DFT results

Within DFT (PBEsol), BaZrPb2O7 (Imma, orthorhombic) is found to have an orientationally averaged effective hole mass (harmonic average) of 0.988 mₑ.
Within DFT (PBEsol), MgPbZr2S6 (Pmm2, orthorhombic) (-0.5% (100) biaxial strain) is found to have a ΔE vs. the undeformed cell of 0.322 meV/atom and an average in-plane stress (σ_xx + σ_yy)/2 (tensile > 0) of -0.377 GPa.
Within DFT (r2SCAN), BaSrZr2O6 (Imm2) (+1.2% uniaxial strain along [001]) is found to have a calculated band gap of 4.0 eV.
Hf2ZrO6 (P-3m1) (at 10 GPa) was studied in DFT (r2SCAN), where its CBM effective mass equals 1.04 mₑ.
Within rev-vdW-DF2, ZrSiC2 (P-6m2, hexagonal) is found to have a volume of 15 Å³/atom.
Within DFT (PBE), YAl3O6 (Pm, monoclinic) is found to have an E_form of -3.0 eV/atom.
tungsten mononitride (WN) (P6_3/mmc, hexagonal) was studied in DFT (PBEsol), where its N(E) within ~0.2 eV of E_F equals 0.304 states/eV per atom.
Within rigid-ion Morse (force field), magnesium metasilicate (MgSiO3) (R3c, rhombohedral) is found to have a C44 of 77.33 GPa, a ν_H of 0.305, a polycrystalline longitudinal elastic wave velocity v_l of 9.422 km/s, a S-wave velocity of the polycrystalline material of 4.990 km/s and a Θ_D (elastic) of 801.4 K. Measurements on MgSiO3 (Pbca) find a Debye temperature of 732 K (single crystal, from elastic constants, mean sound speed from measured single-crystal elastic constants). Measurements on MgSiO3 (orthorhombic) find a Poisson's ratio of 0.216 (single crystal, 298 K, Hill average from single-crystal elastic constants, Brillouin scattering). Measurements on MgSiO3 (perovskite, Pnma) find a longitudinal speed of sound of 10.94 km/s (298 K) and a transverse speed of sound of 6.49 km/s (298 K, ultrasonic).
Within optB88-vdW, HfTe2 (P-3m1) (-3% uniaxial strain along [1-100]) (remark: without LO-TO splitting) is found to have a highest phonon wavenumber at q = 0 (without LO–TO splitting) of 176 cm^-1.
Zr4WC5 (R-3m, rhombohedral) (+2% (0001) biaxial strain) was studied in DFT (PBEsol), where its volume equals 12 Å³/atom.
Within DFT (PBEsol), AgIn (R-3m, rhombohedral) (+1% (0001) biaxial strain) is found to have a N(E) within ~0.2 eV of E_F of 0.345 states/eV per atom, an average v_F of 11.98 10⁵ m/s and an average in-plane stress (σ_xx + σ_yy)/2 (tensile > 0) of 1.051 GPa.
Within MACE-MPA-0 (machine-learned potential), Hf5NbC4 (P-3m1, trigonal) is found to have a C11 of 342.1 GPa, a C12 of 103.4 GPa, a C13 of 67.01 GPa, a C33 of 287.4 GPa and a C44 of -76.63 GPa.
Within DFT (PBEsol), Cd2AgSn2 (I4_1/amd, tetragonal) is found to have a volume of 24 Å³/atom.
Y2O3 (P6/mmm) was studied in DFT (PBE), where its static dielectric constant equals 12. When Y2O3 (Ia-3) is measured, the static permittivity is 15 (gate dielectric).
AgCuAl (P3m1, trigonal) (ε_[0001] = -1.2%, uniaxial) was studied in PET-OMAD-S (machine-learned potential), where its ΔE vs. the undeformed cell equals 1.168 meV/atom and its stress along the uniaxial loading direction (positive for tension) equals -2.114 GPa.
Within DFT (PBEsol), Pd2Ag7Cu3Sn4 (Pm, monoclinic) (ε_[001] = -2.4%, uniaxial) is found to have a N(E) within ~0.4 eV of E_F of 0.312 states/eV per atom and a stress along the uniaxial loading direction (positive for tension) of -1.770 GPa.
Within MACE-MPA-0 (machine-learned potential), Pt3NiCu8 (Pmmm) (-0.75% uniaxial strain along [100]) is found to have a volume of 13 Å³/atom.
BaCaHf2O6 (Imm2, orthorhombic) was studied in DFT (PBE), where its volume equals 14 Å³/atom.
Within GW (G0W0@PBE), zinc-blende ZnSe is found to have a calculated smallest direct gap of 2.124 eV. In experiments on it, the band gap is 2.6 eV (0 K).
Within DFT (r2SCAN), Ga3PAs2 (Imm2, orthorhombic) is found to have a cell parameter a of 3.955 angstrom, a b-axis length of 11.86 angstrom, a lattice parameter c of 5.592 angstrom, a crystallographic density D_x of 4.937 g/cc and a ⟨d_NN⟩ of 2.393 angstrom.
Within MACE-MPA-0 (machine-learned potential), Ni3AuAg2 (P-3m1, trigonal) is found to have an E_form of 0.2 eV/atom.
YMn2Ge2C (P4/mmm, tetragonal) (shear strain of +1.5% between the [100] and [001] directions) was studied in DFT (PBE), where its ⟨d_NN⟩ equals 2.252 angstrom, its smallest first-neighbour distance of manganese equals 1.958 angstrom and its d_max from Mn to its first coordination shell equals 1.959 angstrom.
Within LAK, hexagonal perovskite rubidium nickel chloride is found to have a calculated band gap of 2.5 eV.
Within PBE+D3(BJ), Zn2NCl (R3m, rhombohedral) (+2% (0001) biaxial strain, out-of-plane dimension fixed) is found to have a ΔE vs. the undeformed cell of 7.571 meV/atom and an average in-plane stress (σ_xx + σ_yy)/2 (tensile > 0) of 3.723 GPa.
Within PET-OMat-S (machine-learned potential), Si7C (P-43m, cubic) (+0.8% (111) biaxial strain) is found to have a volume of 18 Å³/atom.
Within rSCAN, iron (Fe) (Fm-3m, cubic) is found to have a N(E) within ~0.2 eV of E_F of 1.595 states/eV per atom and an average v_F of 3.812 10⁵ m/s.
BaNi2PAs (P4mm) (no spin) was studied in DFT (PBE), where its E − E(FM start) equals 5.47 meV per Ni atom.
Within CHGNet 0.3.0 (machine-learned potential), lithium manganese(III) oxide (LiMnO2) (P2/c, monoclinic) (under 2 GPa) is found to have a volume of 9 Å³/atom. In experiments on LiMnO2 (Pmmn) at ambient pressure, the volume is 9.23 Å³/atom (diffraction).
Within PBE+D3(BJ), Mo4S4Se3Te (P3m1, trigonal) (remark: doubtful: the gap is so narrow that the bands may be inverted) is found to have a CBM effective mass of 0.61 mₑ.
A 2D sheet of InGaSe2 was studied in DFT (PBE), where its mean in-plane stiffness (2D Young's modulus) equals 53.45 N/m.
SiGe (P6_3/mmc, hexagonal) (ε_[11-20] = -1.2%, uniaxial) was studied in GFN1-xTB (tight binding), where its volume equals 23 Å³/atom.
Within DFT (PBE), Mg2CdIn2SiO8 (Cm) is found to have a calculated smallest direct gap of 1.411 eV.